How well do first-principles methods describe K7CaGd2B15O30 (R32)?

Volume
- experiment: 13.95 Å³/atom (296 K, diffraction)
- calculated, r2SCAN meta-GGA: 14.14 Å³/atom